Computed values

Y2NiSiO6 in P21/c
functional: r²SCAN+U
volume: 12.3 Å³/atom

Bi2PN in P-62m
functional: r²SCAN+rVV10
volume: 25.5 Å³/atom

Sn3Se5 in P2_1/m
functional: r²SCAN+rVV10
volume: 26.7 Å³/atom

MgAl2Sb2Se4 in P-3m1
functional: vdW-DF3-opt2
volume: 26.8 Å³/atom

Cu2SnPS4F in P2
functional: r²SCAN+rVV10
volume: 18.9 Å³/atom

FeCoGe2 in R3m
functional: r²SCAN
volume: 15.4 Å³/atom

Zn3GeO5 in Pmn21
functional: r²SCAN
volume: 12.8 Å³/atom

Zn2WO5 in P2_12_12_1, non-spin-polarized
functional: r²SCAN
volume: 13.7 Å³/atom

AgAlTi2O6 in C2/m
functional: r²SCAN
volume: 10.9 Å³/atom

WSiO4 in C2/m
functional: HSE06
volume: 9.3 Å³/atom

InCrO3 in R3c
functional: r²SCAN+U
volume: 11.0 Å³/atom

NbB6 in R-3m
functional: r²SCAN
volume: 8.3 Å³/atom

HfVZn2 in R-3m
functional: r²SCAN
volume: 15.6 Å³/atom

Ba3VO4(PO4) in R3m
functional: r²SCAN+U
volume: 15.3 Å³/atom

CrNb4Se8 in P6_3/mmc
functional: r²SCAN+rVV10
volume: 20.2 Å³/atom

SiS2 in P4_2/nmc
functional: r²SCAN
volume: 21.9 Å³/atom
experimental value: SiS2 (I-42d): volume 21.34 Å³/atom (diffraction)

VMn2Bi3 in R-3c
functional: r²SCAN+rVV10
volume: 23.7 Å³/atom

MnV4O5 in Cmc2_1
functional: r²SCAN+U
volume: 10.2 Å³/atom

Cu5MnO4 in Immm
functional: r²SCAN+U
volume: 16.3 Å³/atom

CsSiNH4F14 in P1
functional: r²SCAN
volume: 13.7 Å³/atom

CuZnGaS3 in C222
functional: r²SCAN
volume: 18.9 Å³/atom

Ni2MoO5 in P-1
functional: r²SCAN+U
volume: 10.5 Å³/atom

PdIn2SiSe6 in P-1
functional: r²SCAN+rVV10
volume: 25.3 Å³/atom

Ti2O3(SO4) in I4/mcm
functional: r²SCAN+rVV10
volume: 11.5 Å³/atom